[optB88-vdW] In3GaTeSe3 (space group P3m1), shear strain of +1.5% between the [11-20] and [1-100] directions: E(ε) − E(0) = 0.443 meV per atom, shearing stress = 0.306 GPa
[MACE-MPA-0 (machine-learned potential)] Ce2Pt2CdPb (space group Cm), +1.5% biaxial strain in the (001) plane: V/N = 25.2 A^3/atom
[DFT-LDA] MnSSe (space group P2/m): magnetic moment per atom = 0.87 μ_B/atom
[DFT-LDA] cobalt nickel silicide Co4NiSi10 (space group C2/m), +1.6% axial strain in the [001] direction: theoretical energy gap = 0.00 eV
[DFT (PBE)] hafnium zirconium niobium nitride HfZrNbN3 (space group P-3m1), +1% axial strain in the [11-20] direction: near-Fermi-level density of states (DOS, window half-width ≈ 0.4 eV) = 0.399 states/eV per atom, E(ε) − E(0) = 0.943 meV per atom, tension-positive uniaxial stress = 2.825 GPa
[HSE06@PBE] GeSiO4 (space group F-43m): theoretical Eg^dir = 6.304 eV
[HSE06@PBE] Ga8SeS7 (space group P3m1): theoretical Eg^dir = 2.367 eV
[DFT (PBE)] LiBiGe2O6 (space group P4/mmm), at 9 GPa: a = 3.715 angstrom, unit-cell edge length c = 7.557 angstrom, ρ = 7.278 g cm⁻³, mean NN distance = 2.004 angstrom, minimum first-shell distance around Ge = 1.790 angstrom, distance from germanium to the furthest atom in its first coordination sphere = 1.988 angstrom
[DFT (PBE)] LiMg2Pt intermetallic (space group Fm-3m), ε_biax = +0.5% in the (001) plane: lowest optical phonon frequency at Γ (imaginary shown as negative) = 151.8 1/cm
[rev-vdW-DF2] lead tin selenide PbSnSe3 (space group R3m): heat of formation = -0.37 eV atom⁻¹
[HSE03] CuAlSiSe4 (space group I-4): theoretical energy gap = 2.60 eV
[PET-MAD-S 1.6+D3(BJ) (machine-learned potential)] In3TeSeS (space group Cm), ε_biax = +1% in the (100) plane: V/N = 31.1 A^3/atom
[r2SCAN meta-GGA] GeBi2Se2Te2 (space group I-4m2): V/N = 30.1 A^3/atom
[PW91] Au2Ag3Pd3 intermetallic (space group P4mm) (remark: doubtful): near-Fermi-level density of states (DOS, window half-width ≈ 0.2 eV) = 0.382 states/eV per atom
[PW91] PbHgTe2 (space group R-3m): near-Fermi-level density of states (DOS, window half-width ≈ 0.2 eV) = 0.351 states/eV per atom, Fermi-surface average of vF = 6.309 10⁵ m/s
[DFT (PBEsol)] TmFe2In intermetallic (space group Fm-3m): heat of formation = 0.15 eV atom⁻¹
[DFT (PBEsol)] CdZn3Se2Te2 (space group Pm): harmonic average of the effective mass of holes over crystal directions = 0.168 m_0
[DFT-LDA] SrO2 (space group I4/mmm), at 4 GPa: V/N = 12.6 A^3/atom [experiment: SrO2 (I4/mmm) at ambient pressure: volume = 13.76 Å³/atom (diffraction)]
[PET-MAD-S 1.6 (machine-learned potential)] gallium aluminum oxide GaAl3O6 (space group R3), ε_biax = -1.5% in the (11-20) plane: V/N = 8.6 A^3/atom
[r2SCAN meta-GGA] cesium scandium niobium oxide CsScNb2O7 (space group P4/mmm): V/N = 15.0 A^3/atom
[PET-OMat-S (machine-learned potential)] Ru2Co2Cu3Al7 intermetallic (space group P4mm), ε_biax = +1.6% in the (001) plane: E(ε) − E(0) = 3.886 meV per atom, average in-plane stress (tensile positive) = 3.124 GPa
[DFT (PBE)] Sn2SbIn (space group Fm-3m) (remark: doubtful): near-Fermi-level density of states (DOS, window half-width ≈ 0.2 eV) = 0.680 states/eV per atom, Fermi-surface average of vF = 8.840 10⁵ m/s
[DFT (PBEsol)] MnFe2Pd4Ni5 (space group Pmm2): a = 3.633 angstrom, b = 3.671 angstrom, unit-cell edge length c = 11.05 angstrom, ρ = 9.980 g cm⁻³, mean NN distance = 2.555 angstrom, minimum first-shell distance around Ni = 2.522 angstrom
[PET-OMat-S (machine-learned potential)] LaSbTe (space group P4/nmm), ε_biax = +1.6% in the (110) plane, all other strains zero: E(ε) − E(0) = 5.845 meV per atom, average in-plane stress (tensile positive) = 1.796 GPa
[DFT-LDA] GeReS2Se2 (space group P3m1): magnetic moment per atom = 0.12 μ_B/atom
[DFT-LDA] Mo2SSe3, sheet (remark: doubtful): EA = 4.35 eV
[DFT (PBEsol)] In4PAsSb2 (space group R3m): shear modulus (VRH average) = 22.30 GPa, VRH Young's modulus = 58.15 GPa, elastic constant C11 = 82.26 GPa, elastic constant C12 = 35.71 GPa, elastic constant C13 = 29.29 GPa, elastic constant C33 = 92.00 GPa
[DFT (PBEsol)] KLaHfZrO6 (space group F-43m) (remark: doubtful): harmonic average of the effective mass of holes over crystal directions = 1.348 m_0
[PET-OMAD-S (machine-learned potential)] barium lanthanum niobium sulfide Ba2LaNbS6 (space group C2/m), ε_biax = +1.6% in the (001) plane: V/N = 26.5 A^3/atom
[DFT (PBEsol)] wurtzite AlAs (space group P63mc), ε_biax = +3.6% in the (10-10) plane, all other strains zero: lowest optical phonon frequency at Γ (imaginary shown as negative) = 73.99 1/cm
[PBE+D3] AuHO (space group Aem2) (remark: doubtful: the gap is so narrow that the bands may be inverted): harmonic average of the effective mass of holes over crystal directions = 0.443 m_0
[PBE+D3(BJ)] cinnabar-type HgSe (space group P3221): shear modulus (VRH average) = 14.32 GPa, VRH Young's modulus = 36.77 GPa, elastic constant C11 = 44.39 GPa, elastic constant C12 = 13.29 GPa, elastic constant C13 = 22.69 GPa [experiment: HgSe (F-43m): shear modulus = 14.8 GPa (isotropic average of measured elastic constants)]